Computed values

formula & space group & case & theory & remark & result & experiment \\
\hline
K3H2F & Immm & - & SG4 & - & isotropic aggregate V$_S$ 2.625 km s⁻¹; θ$_D$ from the mean sound velocity 313.0 K & - \\
orthorhombic AuRb$_2$Cl & Cmcm, orthorhombic & [010] axis strained uniaxially by +1.2% & PET-OMAD-S (machine-learned potential) & - & strain energy per atom 0.313 meV per atom; uniaxial stress (tension positive) 0.234 GPa & - \\
tetragonal Hg$_2$GeTe$_4$ & I$\bar{4}$2m, tetragonal & - & MACE-MPA-0 (machine-learned potential) & - & V/N 36.4 Å^3/atom & - \\
tetragonal Ga$_2$InP$_2$As & I$\bar{4}$m2, tetragonal & - & GGA-PBEsol & - & V/N 22.6 Å^3/atom & - \\
Zn3AsBr3 & Pm & - & AM05 & doubtful & average ε$_∞$ 5.253; isotropically averaged refractive index n(λ → ∞) 2.292 & - \\
orthorhombic NbHfC & Fmmm, orthorhombic & - & GGA-PBEsol & - & enthalpy of formation -0.24 eV atom⁻¹ & - \\
tetragonal Mg$_4$Au & I4/mmm, tetragonal & - & MS-B86bl & - & enthalpy of formation -0.27 eV atom⁻¹ & - \\
orthorhombic Li$_2$KP & Pmmn, orthorhombic & - & PBEsol+D3 & - & enthalpy of formation -0.60 eV atom⁻¹ & - \\
delafossite AgInO2 & R-3m & +1.6% biaxial strain in the (11-20) plane & r²SCAN & - & V/N 15.1 Å^3/atom & unstrained AgInO2 (R-3m): volume 14.63 Å³/atom (diffraction) \\
Mg5HgO6 & P-3m1 & - & PET-OMAD-S (machine-learned potential) & without LO-TO splitting & highest-frequency Γ mode without LO–TO splitting 626 cm⁻¹ & - \\
hexagonal SO$_3$ & P6$_3$22, hexagonal & - & r²SCAN & - & V/N 7.4 Å^3/atom & SO3 (Pna21): volume 14.49 Å³/atom (diffraction) \\
rhombohedral BiTlAu$_2$Cl$_6$ & R$\bar{3}$, rhombohedral & - & GGA-PBEsol & - & calculated density 5.548 g/cm^3; mean NN distance 2.518 Å; lattice parameter a 7.054 Å; c-axis lattice parameter 21.25 Å; mean bond length at the Au site for 6-fold coordination 3.141 Å & - \\